- CdHgSSe in P3m1, (11-20) surface, 6.3 Å film: revPBE VBM depth below vacuum 5.61 eV
- orthorhombic Ta$_{3}$N$_{5}$ (001), 5.1 Å slab: DFT (PBEsol) VBM depth below vacuum 5.21 eV; vs measured: Ta3N5 (orthorhombic, Cmcm): ionisation energy = 6.2 eV (nanostructure, UPS)
- WMoO6 in Pmc21, sheet, 1 layer: DFT (PBE) (remark: doubtful) VBM depth below vacuum 8.76 eV
- baddeleyite (ZrO$_{2}$), (010) surface plane, 7.8 Å slab: DFT (PBEsol) VBM depth below vacuum 3.67 eV
- Sb$_{3}$GaSeS$_{3}$Te$_{2}$ in No. 8, ultrathin sheet, 2-layer slab: PBEsol+D3(BJ) (remark: doubtful) VBM depth below vacuum 5.55 eV
- BAs in No. 194, ultrathin sheet, layer number N = 1: vdW-DF-cx VBM depth below vacuum 5.01 eV
- 6R-PbI$_{2}$, ultrathin sheet, 3-layer slab: HSE06@PBE VBM depth below vacuum 6.58 eV
- Cd$_{2}$Hg$_{2}$S$_{3}$Se (11$\bar{2}$0) in No. 156, 4.3 Å slab: DFT (PBEsol) VBM depth below vacuum 5.83 eV
- argutite (GeO$_{2}$), (100) surface plane, 4.4 Å slab: HSE06@PBE VBM depth below vacuum 9.98 eV
- LaBiI6, neutral La-on-Bi antisite in a sheet, 32-atom cell: hybrid DFT (HSE06) VBM depth below vacuum 7.38 eV
- MgCdI$_{4}$ in No. 12, ultrathin sheet, 4-layer slab: rVV10 VBM depth below vacuum 6.28 eV
- corundum-type In$_{2}$O$_{3}$ (0001) in No. 167, 4.8 Å slab: DFT (PBEsol) VBM depth below vacuum 5.61 eV; vs measured: In2O3 (Ia-3): ionisation energy = 8.15 eV
- Al$_{2}$PAs (100) in No. 115, 13.9 Å slab: hybrid DFT (HSE06) VBM depth below vacuum 5.93 eV
- CuPt-ordered InAlP$_{2}$ (11$\bar{2}$0) in No. 160, 6.1 Å slab: DFT (r2SCAN) VBM depth below vacuum 5.65 eV
- H4NF in P63mc, (10-10) surface, 11.3 Å film: HSEsol VBM depth below vacuum 8.13 eV
- In$_{2}$AlN$_{3}$ (100) in No. 36, 15.4 Å slab: PBE+D4 VBM depth below vacuum 5.20 eV
- Si$_{2}$GeSn (100) in No. 51, H-passivated thin film, t = 8.0 Å: DFT (PBE) VBM depth below vacuum 4.41 eV
- ZrSnS$_{4}$ in No. 10, ultrathin sheet, layer number N = 1: PBE+D3(BJ) VBM depth below vacuum 6.53 eV
- A-type Y$_{2}$O$_{3}$ (11$\bar{2}$0), 7.3 Å slab: DFT (PBEsol) VBM depth below vacuum 4.43 eV
- wurtzite MgTe (10$\bar{1}$0), 7.9 Å slab: DFT-LDA VBM depth below vacuum 6.16 eV
- MgO (110), 13.4 Å slab: DFT (PBEsol) VBM depth below vacuum 4.67 eV; vs measured: MgO (Fm-3m): ionisation energy = 9.1 eV (UPS)
- BiIr2NbS8, neutral S vacancy (site 5 of 8) in a sheet, 36-atom cell: DFT (PBEsol) (remark: doubtful) VBM depth below vacuum 5.68 eV
- WMoTe$_{4}$ in No. 12, ultrathin sheet, 2-layer slab: PBE+D3(BJ) VBM depth below vacuum 4.65 eV
- PbHgSeTe in No. 186, ultrathin sheet, layer number N = 1: PBE+D3 (remark: doubtful) VBM depth below vacuum 5.74 eV